Simulation summary

compound	symmetry	system	functional	remark	result	experimental value
AlCuZr	P6̄m2	(112̄0) surface, 8.4 Å slab	r2SCAN meta-GGA	-	surface energy γ 2.00 J/m^2	-
Ca5AuSi2	Fmmm	-	DFT (PBEsol)	-	a-axis lattice constant 10.65 angstrom; b lattice parameter 10.66 angstrom; cell length c 14.84 angstrom	-
ZnPd₂Y₃	P3̄m1	V_Y⁰ defect (next to 7 Pd, 6 Y and 1 Zn), 36-atom supercell, elemental reference states	DFT (PBEsol)	-	E_form 1.18 eV	-
MnCo3Al4	P4/mmm	(110) surface, 4.0 Å film	HSE06 hybrid DFT	doubtful	electron spin polarization in an energy window around EF 5.86 %	-
AlNbF₅	C2/m	-	r2SCAN meta-GGA	-	b lattice parameter 6.818 angstrom; mass density 3.929 g/cm^3; mean nearest-neighbour distance 1.825 angstrom; mean separation ⟨d⟩ between niobium and its 6 closest neighbors 2.254 angstrom	-
In₃CuAg₄	P3m1	V_Ag⁰ defect (site 3 of 4), 32-atom supercell	HSE06 hybrid DFT	-	DOS within ~0.4 eV of EF 0.256 states/eV per atom	-
MgPb2Se3	P-3m1	-	r²SCAN+rVV10	-	theoretical maximum bandgap in the neighbourhood of the Fermi energy 0.401 eV; theoretical energy of the lowest unoccupied state relative to the highest occupied state 0.401 eV	-
Sn₃TaS₂Se₆	P3m1	-	r²SCAN+D3(BJ)	-	DOS within ~0.4 eV of EF 0.201 states/eV per atom	-
ordered AgAl₀.₅In₀.₅Se₂	C2	-	HSE06 hybrid DFT	-	mass density 5.282 g/cm^3; mean nearest-neighbour distance 2.494 angstrom; mean separation ⟨d⟩ between indium and its 4 closest neighbors 2.600 angstrom; mean separation ⟨d⟩ between aluminum and its 4 closest neighbors 2.400 angstrom	-
Al₂PdPtBa	Cmme	Rb_Ba defect, 1 out of 6	DFT (PBEsol)	-	a-axis lattice constant 6.289 angstrom; b lattice parameter 6.315 angstrom; cell length c 10.31 angstrom; average bond length at the dopant site (18 nearest neighbors) 3.459 angstrom; relative change in mean atomic volume -0.159 %	-
WNb₁₁	Immm	V_Nb⁰ defect (site 3 of 5), 36-atom supercell	r2SCAN meta-GGA	-	DOS within ~0.4 eV of EF 1.256 states/eV per atom	-
Ni₂PtCo₂	-	(001) slab, approximately 8 Å in thickness, {110}-oriented in the parent tetragonal frame, palladium in place of the outermost cobalt	DFT-LDA	-	net spin moment 0.72 μB/atom	-
Ir₂GdSi₂	I4/mmm	(100) surface, 4.0 Å slab	HSE06 hybrid DFT	not the ground state	DOS within ~0.2 eV of EF 0.494 states/eV per atom; electron spin polarization in an energy window around EF 27.05 %; largest local magnetic moment (spin contribution) 7.137 Bohr magnetons	-
Al₃Pt₄MgCa₂	P4̄m2	Cd_Mg defect, 1 out of 4	r²SCAN+D3(BJ)-ATM+SOC	-	substitution energy 0.80 eV	-
WLa₂O₆	P2₁/c	Cl_O defect (site 2 of 3), 8.33% Cl doping	AM05	doubtful: differences from other cells or methods may come from unequal k-meshes, smearings or other settings	largest local magnetic moment (spin contribution) 0.544 Bohr magnetons	-
Tl₃OAt	P6₃/mmc	(112̄0) surface, 10.8 Å slab	DFT (PBEsol)	-	theoretical VBM–CBM gap 1.25 eV	-
1T-PtSe2	P-3m1	Ti substituting for Pt, 1 in 9	rev-vdW-DF2	-	substitution energy -1.56 eV	-
La2Ir4GeAs3	P-4m2	-	DFT (PBEsol)	-	DOS within ~0.4 eV of EF 0.528 states/eV per atom	-
NiTiGe half-Heusler	-	(110) surface, 11.9 Å slab	r2SCAN meta-GGA	-	surface energy γ 2.40 J/m^2	-
Ga₂InB₂P₅	R3m	-	r2SCAN meta-GGA	doubtful	CBM effective mass 0.25 mₑ	-
manganese tungstate	Cmcm	Mnᵢ⁰ defect, 36-atom supercell, elemental reference states	r²SCAN+rVV10	not the ground state; doubtful: it includes the strain energy of another functional's geometry	E_form 1.82 eV	-
Ni₅PdCo	R3m	(112̄0) surface, 5.0 Å slab	DFT (PBEsol)	-	mean nearest-neighbour distance 2.377 angstrom; vertical distance between the film's topmost and bottommost nuclei 4.235 angstrom; shortest interatomic distance d_min 2.318 angstrom	-
Mg3Pt4Zn	I4/mmm	-	HSE06 hybrid DFT	-	DOS within ~0.4 eV of EF 0.202 states/eV per atom	-
V₂Y₂O₇	Fd3̄m	Ta_V defect, 1 out of 8	MS0	doubtful: it includes the strain energy of another functional's geometry	substitution energy -1.29 eV	-
In3NSb2	I-4m2	-	OFR2	-	DOS within ~0.2 eV of EF 0.264 states/eV per atom	-
Cu₃Ti₅	P4/mmm	Ti_Cu⁰ defect (site 2 of 2), 32-atom supercell	r2SCAN meta-GGA	-	average outward displacement of the defect's nearest neighbors 0.030 angstrom; largest displacement magnitude among host-lattice atoms 0.132 angstrom	-
Cu₃Ag	P4/mmm	V_Ag⁰ defect, 32-atom supercell	optB86b-vdW	-	DOS within ~0.4 eV of EF 0.296 states/eV per atom	-
Ti2Sn	Cmcm	(001) surface, 6.6 Å film	DFT (PBEsol)	-	surface energy γ 1.81 J/m^2	-
tetragonal yttrium disilicide	-	Au_Si defect, 1 out of 20	DFT (PBEsol)	-	DOS within ~0.4 eV of EF 0.403 states/eV per atom	-
Rb2CrCl4	I4/mmm	(100) surface, 9.9 Å film	r²SCAN+rVV10	-	DOS within ~0.2 eV of EF 0.131 states/eV per atom; electron spin polarization in an energy window around EF 100 %; largest local magnetic moment (spin contribution) 3.694 Bohr magnetons	-
CoNi2Cu	P4/mmm	(110) surface, 5.2 Å film	r2SCAN meta-GGA	-	DOS within ~0.2 eV of EF 0.928 states/eV per atom; electron spin polarization in an energy window around EF -65.87 %; largest local magnetic moment (spin contribution) 2.144 Bohr magnetons	-
alpha-molybdenum trioxide	-	Pd_Mo defect, 12.5% Pd doping	HSE06 hybrid DFT	-	theoretical maximum bandgap in the neighbourhood of the Fermi energy 1.742 eV; theoretical energy of the lowest unoccupied state relative to the highest occupied state 1.742 eV; cell spin magnetic moment 2 Bohr magnetons; largest local magnetic moment (spin contribution) 0.879 Bohr magnetons	undoped MoO3 (Pnma): band gap 2.8 eV (powder, diffuse reflectance)